Calculations on Rb₄Mg₃MnF₁₂ (R3̄m) with PBE+U yield a unit-cell parameter a of 6.053 angstrom and a unit-cell parameter c of 29.68 angstrom. Calculations on RuAl₂ (I4/mmm) with DFT (r2SCAN) yield a unit-cell parameter a of 3.122 angstrom, a unit-cell parameter c of 8.438 angstrom, a density of 6.260 g/cm³ and an average distance from each atom to its closest neighbor of 2.584 angstrom. When RuAl2 (Fddd) is measured, the density is 6.206 g/cm³ (X-ray). Calculations on aluminum trichloride (AlCl₃) (C2/m) (biaxially strained by -1.2% in the (001) plane) with PBE+D3(BJ) yield a unit-cell parameter a of 5.870 angstrom, a b lattice parameter of 10.16 angstrom, a unit-cell parameter c of 6.205 angstrom, a density of 2.515 g/cm³, an average distance from each atom to its closest neighbor of 2.322 angstrom and a min. Cl–1NN distance of 2.322 angstrom. Experiment gives AlCl3 (C2/m) a = 5.914, b = 10.234, c = 6.148 Å (diffraction structure refinement, on the paper's own axes). Experiment gives unstrained AlCl3 (D015, C2/m) a density of 2.44 g/cm³. Calculations on Ba₂NiSi₂O₇ (P2₁2₁2) with PBE+U yield a unit-cell parameter a of 8.218 angstrom, a b lattice parameter of 8.395 angstrom and a unit-cell parameter c of 5.425 angstrom. Calculations on mercury(II) sulfide (HgS) (P6₃mc) (biaxially strained by +1.5% in the (0001) plane) with DFT (PBEsol) yield a unit-cell parameter a of 4.228 angstrom, a unit-cell parameter c of 13.41 angstrom, a density of 7.445 g/cm³, an average distance from each atom to its closest neighbor of 2.563 angstrom, a min. Hg–1NN distance of 2.563 angstrom and a longest Hg bond length in the first coordination shell of 2.572 angstrom. Experiment gives unstrained HgS (cinnabar, P3121) a density of 8.19 g/cm³. With DFT (LDA), we obtain for ordered Sn₀.₄Ge₀.₆Se₀.₈Te₀.₂ (I4mm) a unit-cell parameter a of 4.074 angstrom, a unit-cell parameter c of 29.04 angstrom, a density of 6.193 g/cm³ and an average distance from each atom to its closest neighbor of 2.720 angstrom. Calculations on niobium(IV) oxide (NbO₂) (I4₁/amd) with DFT (PBEsol) yield a unit-cell parameter a of 4.002 angstrom, a unit-cell parameter c of 8.708 angstrom, a density of 5.948 g/cm³ and an average distance from each atom to its closest neighbor of 2.001 angstrom. Measurements on NbO2 (tetragonal, I41/a) find a density of 5.9 g/cm³ (theoretical density). Calculations on O3-NaVO₂ with DFT (PBEsol) (remark: not the ground state) yield a unit-cell parameter a of 2.956 angstrom, a unit-cell parameter c of 16.18 angstrom, a density of 4.310 g/cm³, an average distance from each atom to its closest neighbor of 2.107 angstrom, a min. Na–1NN distance of 2.338 angstrom and a longest Na bond length in the first coordination shell of 2.338 angstrom. As measured, it has a = 3.01, c = 16.07 Å (α-NaFeO2 type, approximate, recalculated lattice parameters). Calculations on BaCdCr₄O₈ (Imm2) with PBE+U yield a unit-cell parameter a of 8.259 angstrom, a b lattice parameter of 9.723 angstrom and a unit-cell parameter c of 5.030 angstrom. Calculations on yttrium oxyorthogermanate (Y₂GeO₅) (C2/c) (biaxially strained by -1.2% in the (100) plane) with DFT (PBEsol) yield a unit-cell parameter a of 14.95 angstrom, a b lattice parameter of 6.718 angstrom, a unit-cell parameter c of 10.27 angstrom, a density of 5.013 g/cm³, an average distance from each atom to its closest neighbor of 1.916 angstrom and a min. Y–1NN distance of 2.185 angstrom. Experiment gives Y2GeO5 (C2/c) b = 6.829 Å (300 K, powder XRD, on the paper's own axes). Experiment gives unstrained Y2GeO5 (phase not stated) a density of 4.83 g/cm³. With DFT (PBEsol), we obtain for ordered Hf₁.₅Zr₁.₅AlN (Amm2) (biaxially strained by +1.2% in the (100) plane) a unit-cell parameter a of 8.806 angstrom, a b lattice parameter of 3.350 angstrom, a unit-cell parameter c of 11.51 angstrom, a density of 8.719 g/cm³, an average distance from each atom to its closest neighbor of 2.368 angstrom and a min. N–1NN distance of 2.221 angstrom. Calculations on Ta₂WCo₉ (R3m) (uniaxially strained by -0.75% along [0001]) with DFT (PBEsol) yield a unit-cell parameter a of 5.078 angstrom, a unit-cell parameter c of 18.28 angstrom, a density of 13.13 g/cm³, an average distance from each atom to its closest neighbor of 2.448 angstrom, a min. Ta–1NN distance of 2.526 angstrom and a longest Ta bond length in the first coordination shell of 2.573 angstrom. With DFT (PBEsol), we obtain for ordered In₀.₅Ga₀.₅Sb (P3m1) a unit-cell parameter a of 4.453 angstrom, a unit-cell parameter c of 7.354 angstrom, a density of 5.629 g/cm³ and an average distance from each atom to its closest neighbor of 2.698 angstrom. With DFT (PBE), we obtain for MnFeNi (I4mm) (uniaxially strained by +2.25% along [001]) (remark: not the ground state) a unit-cell parameter a of 2.429 angstrom, a unit-cell parameter c of 11.39 angstrom, a density of 8.379 g/cm³, an average distance from each atom to its closest neighbor of 2.429 angstrom, a min. Ni–1NN distance of 2.429 angstrom and a longest Ni bond length in the first coordination shell of 2.559 angstrom. With rev-vdW-DF2, we obtain for CdI2-type FeBr2 (P-3m1) a unit-cell parameter a of 3.676 angstrom, a unit-cell parameter c of 6.224 angstrom, a density of 4.917 g/cm³ and an average distance from each atom to its closest neighbor of 2.603 angstrom. Measurements on it find a = 3.74, c = 6.171 Å (hexagonal) and a density of 4.636 g/cm³ (298 K). With DFT (PBE), we obtain for ordered Sn₁.₅Ge₂.₅C (Imm2) (biaxially strained by -1.5% in the (001) plane) a unit-cell parameter a of 3.846 angstrom, a b lattice parameter of 3.855 angstrom, a unit-cell parameter c of 29.05 angstrom, a density of 5.730 g/cm³, an average distance from each atom to its closest neighbor of 2.333 angstrom and a min. Ge–1NN distance of 2.170 angstrom.